Computed values

In the lab, SnTe (Fm-3m) shows a volume of 31.11 Å³/atom (diffraction).
Task: estimate the DFT-r2SCAN result for rock salt tin telluride.
Answer: V/N 32 A^3/atom

Task: estimate the DFT-PBEsol result for HfNb3O8 (P-42m).
Answer: formation energy -2.7 eV per atom

Task: estimate the PBE+U result for RbIn2FeF10 (Pmma).
Answer: unit-cell parameter a 8.060 Å, b lattice parameter 7.769 Å and c 6.766 Å

Task: estimate the PET-OMat-S (machine-learned potential) result for TaTi2C2Si (P3m1).
Answer: V/N 12 A^3/atom

Task: estimate the PBE+U result for KFe3Al8O17 (Cm).
Answer: total magnetic moment per atom 0.2 μ_B/atom

Q: What does DFT-PBEsol give for a free-standing 2D crystal of ZrSSe (on the lattice of PtSSe)?
A: The VBM depth below vacuum is 5.6 eV.

Q: What does PET-OMat-S (machine-learned potential) give for FeCo9 (P-6m2)?
A: The V/N is 11 A^3/atom.

Q: What does r²SCAN+rVV10 give for Sr2ZrTiO6 (P4/mmm)?
A: The theoretical band-gap energy is 2.3 eV.

Q: What does DFT-r2SCAN give for Hf2Ag (I4/mmm) (+3% biaxial strain in the (001) plane) (remark: doubtful: differences from other cells or methods may come from unequal k-meshes, smearings or other settings)?
A: The lowest q = 0 optical phonon frequency ν_opt (minus sign if imaginary) is 105.1 cm^-1.

Q: What does DFT-PBE give for V3Co2Si (Fd-3m)?
A: The largest on-site spin moment is 0.000 μ_B.

Q: What does DFT-PBE give for Pt2LaZn (P4/mmm)?
A: The density of states N(E) averaged over approximately EF ± 0.2 eV is 0.404 states/eV per atom, the mean magnitude of the group velocity on the Fermi surface is 6.175 10⁵ m/s, the G_VRH is 24.58 GPa, the E_Hill is 68.44 GPa, the C11 is 114.9 GPa and the C12 is 86.83 GPa.

Task: estimate the DFT-r2SCAN result for a free-standing 2D crystal of Mo2SSe3 (+1% uniaxial strain along a shortest lattice vector).
Answer: theoretical minimum direct band gap 1.555 eV